Calculated properties

Q: What does revPBE give for rhombohedral MgZnO2 (space group R-3m) (+0.8% biaxial strain parallel to (0001))?
A: The calculated band gap E_g is 2.72 eV.
Experiment gives MgZnO2 (alloy, P63mc) a band gap of 4.5 eV (film).

Task: estimate the HSE06@PBE result for hexagonal Bi2InGaO6 (space group P-6m2) (pressurized to 6 GPa).
Answer: calculated band gap E_g 2.27 eV

Q: What does HSE06@PBE give for trigonal Ga2AlN3 (space group P3m1)?
A: The calculated band gap E_g is 3.69 eV.
Experiment gives Ga2AlN3 (alloy, P63mc) a band gap of 4.09 eV (film, photoluminescence peak).

Q: What does GFN1-xTB (tight binding) give for trigonal NbWSSe3 (space group P3m1) (+0.5% biaxial strain parallel to (0001))?
A: The calculated band gap E_g is 0.00 eV.

Task: estimate the PBE result for orthorhombic Ge2N2O (space group Cmc2_1) (-1.6% biaxial strain parallel to (001)).
Answer: calculated band gap E_g 2.99 eV

Task: estimate the PBEsol result for orthorhombic GaAlAsSb (space group Pmm2) (remark: doubtful: the gap is so narrow that the bands may be crossed or inverted).
Answer: calculated band gap E_g 0.11 eV

Task: estimate the HSE06 result for rhombohedral Li2NbBiO6 (space group R3) (R3 atomic arrangement with 46% mixed pairs).
Answer: calculated band gap E_g 2.83 eV

Q: What does PBE0@PBE give for HfSSe (space group P3m1) (+4.5% uniaxial strain along [0001])?
A: The calculated band gap E_g is 1.94 eV.

Q: What does PBE give for hexagonal CaGe2 (space group P6_3mc) (+2% biaxial strain parallel to (0001))?
A: The calculated band gap E_g is 0.00 eV.

Task: estimate the GW (G0W0@PBE) result for Al2TeSe (space group P-6m2).
Answer: calculated band gap E_g 1.55 eV

Q: What does HSE06 give for orthorhombic Bi2S3 (space group Pnma) (+1% uniaxial strain parallel to [010])?
A: The calculated band gap E_g is 1.79 eV.
Experiment gives unstrained Bi2S3 (orthorhombic, Pnma) a band gap of 1.3 eV.

Q: What does SCAN give for monoclinic HfTaNb2N4 (space group P2/m) (pressurized to 5 GPa)?
A: The calculated band gap E_g is 0.00 eV.

Q: What does PBE0@PBE give for 4H-SiC?
A: The calculated band gap E_g is 3.83 eV.
In experiments on SiC (P63mc), the band gap is 3.26 eV (4H, below 5 K).

Task: estimate the HSE06@PBE result for AgCd2CCl (space group Pmm2) (Pmm2 order).
Answer: calculated band gap E_g 1.52 eV

Task: estimate the r2SCAN result for HfZrNb2O8 (space group Pmm2) (+0.75% biaxial strain in the (001) plane).
Answer: calculated band gap E_g 0.00 eV

Task: estimate the r2SCAN result for rhombohedral InBPAs (space group R3m).
Answer: calculated band gap E_g 0.33 eV

Q: What does LDA give for SiGe (space group P-6m2) (-1.5% biaxial strain in the (10-10) plane)?
A: The calculated band gap E_g is 0.00 eV.
Measurements on Si0.5Ge0.5 (alloy, amorphous) find an optical gap of 1.45 eV (film, hydrogenated a-Si,Ge:H, about 50 at.% Ge, glow discharge, Tauc plot).

Q: What does HSE03 give for tetragonal In3Al2P5 (space group I-4m2)?
A: The calculated band gap E_g is 1.88 eV.
Experiment gives In3Al2P5 (alloy, P63mc) a band gap of 2.23 eV (nanostructure, 300 K, photoluminescence).

Q: What does rev-vdW-DF2 give for monoclinic SnPbO2 (space group Cm)?
A: The calculated band gap E_g is 1.37 eV.

Task: estimate the r2SCAN result for rhombohedral Li8ZrO6 (space group R-3) (+5.4% shear deformation between [11-20] and [1-100]).
Answer: calculated band gap E_g 5.46 eV

Task: estimate the WC result for NbWCN (space group Pmm2).
Answer: calculated band gap E_g 0.00 eV

Task: estimate the HSEsol result for monoclinic YScInN3 (space group Pm).
Answer: calculated band gap E_g 2.19 eV

Task: estimate the PBEsol result for zinc-blende TiC (space group F-43m).
Answer: calculated band gap E_g 0.36 eV

Task: estimate the LDA result for orthorhombic Cu2NiSn (space group Cmcm) (-1% biaxial strain parallel to (001)).
Answer: calculated band gap E_g 0.00 eV

Q: What does PBE give for a 2D sheet of CoCl2 (uniaxial strain ε_xx = +1%, x ∥ shortest lattice vector) (remark: doubtful)?
A: The calculated band gap E_g is 0.39 eV.

Q: What does AM05 give for Na2CuNbO4 (space group P-6m2)?
A: The calculated band gap E_g is 0.00 eV.

Q: What does HSE06@PBE give for tetragonal La2WO6 (space group I-42m) (under biaxial strain of +2% in the (001) plane, other dimensions fixed)?
A: The calculated band gap E_g is 5.86 eV.

Q: What does WC give for ZrTaNb2N4 (space group P-6m2)?
A: The calculated band gap E_g is 0.00 eV.

Task: estimate the LDA result for rhombohedral GeBiSbTe4 (space group R3m) (-1% biaxial strain parallel to (0001)).
Answer: calculated band gap E_g 0.20 eV
In the lab, unstrained GeBiSbTe4 (trigonal, R-3m) shows a band gap of 0.2 eV.

Q: What does GW (G0W0@LDA) give for hexagonal diamond Si (space group P63/mmc)?
A: The calculated band gap E_g is 0.99 eV.
Experiment gives Si (P63/mmc) a band gap of 1.2 eV (4-layer polytype, optical transmission).

Task: estimate the r2SCAN result for orthorhombic Y2PF3 (space group Cmmm) (pressurized to 2 GPa).
Answer: calculated band gap E_g 1.15 eV

Q: What does r2SCAN give for tetragonal RbKMg2F6 (space group P4/mmm) (-2.4% biaxial strain parallel to (001))?
A: The calculated band gap E_g is 8.53 eV.